DFT results

Within DD-RSH-CAM, ordered Cd₀.₄Hg₀.₄Zn₀.₂S (R3m, #160) (+0.75% biaxial strain in the (0001) plane) is found to have a calculated smallest direct gap of 1.448 eV.
ordered Mg₀.₅Hg₀.₅S (P3m1, #156) was studied in PET-OMAD-S (machine-learned potential), where its average volume per atom equals 23.9 Å³/atom.
Within N12, MgY₂Cu (P4mm, #99) (on the lattice of MgY2Ag) is found to have a density of states N(E) averaged over approximately E_F ± 0.2 eV of 1.319 states/eV per atom, a mean Fermi speed of 2.753 10⁵ m/s and a maximum local spin moment of 0.000 μB.
Within PET-OMat-S (machine-learned potential), CuAu₂In (P4/mmm, #123) (remark: without LO-TO splitting) is found to have a highest-frequency Γ mode without LO–TO splitting of 147 1/cm.
Within r²SCAN+D3(BJ), Hf₂PtSe₄Te₂ (Cm, #8) (remark: doubtful) is found to have a CBM effective mass of 1.55 m0.
Within DFT-PBEsol, KAuC₂ (P4₂/mmc, #131) (-1.2% biaxial strain in the (001) plane) is found to have an average volume per atom of 24.0 Å³/atom.
Sr₂Nb₂O₇ (C2/m, #12) was studied in DFT-r2SCAN, where its average volume per atom equals 17.9 Å³/atom. As measured, Sr2Nb2O7 (Cmc21) has a volume of 13.58 Å³/atom (diffraction).
Within DFT-PBEsol, zinc blende BeS is found to have a Poisson's ratio (Voigt–Reuss–Hill average) of 0.222, a speed of sound (longitudinal, polycrystalline) of 8.770 km/s, a speed of sound (shear waves, polycrystal) of 5.241 km/s and an elastic-constant Debye temperature T_D of 713.5 K.